C14 TaCr2: calculated and measured properties

Density
- calculated, DFT-LDA: 12.02 g/cm³
- calculated, DFT (PBEsol): 11.72 g/cm³
- calculated, DFT (PBE): 11.34 g/cm³
- calculated, DFT (r2SCAN): 11.53 g/cm³
- calculated, r²SCAN+rVV10: 11.62 g/cm³
- expt.: 11.2 g/cm³ (C14)

Lattice constant c
- calculated, DFT (r2SCAN): 7.993 Å
- calculated, DFT (PBE): 8.043 Å
- calculated, DFT (PBEsol): 7.965 Å
- expt.: 8.082 Å (MgZn2 type (C14), quenched samples, X-ray diffraction)
- expt.: 8.062 Å (MgZn2 type (C14), high-temperature form)
- expt.: 8.07 Å (C14)

Lattice constant a
- calculated, DFT (PBE): 4.89 Å
- calculated, DFT (PBEsol): 4.839 Å
- calculated, DFT (r2SCAN): 4.869 Å
- expt.: 4.925 Å (MgZn2 type (C14), high-temperature form)
- expt.: 4.932 Å (MgZn2 type (C14))
- expt.: 4.95 Å (C14)

Volume
- calculated, DFT-LDA: 13.13 Å³/atom
- calculated, PET-OMAD-S (machine-learned potential): 13.44 Å³/atom
- calculated, r²SCAN+rVV10: 13.58 Å³/atom
- calculated, DFT (PBEsol): 13.46 Å³/atom
- calculated, MACE-MPA-0 (machine-learned potential): 13.95 Å³/atom
- calculated, DFT (r2SCAN): 13.68 Å³/atom
- calculated, vdW-DF3-opt1: 13.5 Å³/atom
- calculated, hybrid DFT (HSE06): 13.49 Å³/atom
- calculated, SevenNet-l3i5 (machine-learned potential): 13.92 Å³/atom
- calculated, DFT (PBE): 13.88 Å³/atom
- calculated, PET-OMat-S (machine-learned potential): 13.88 Å³/atom
- expt.: 14.11 Å³/atom (diffraction)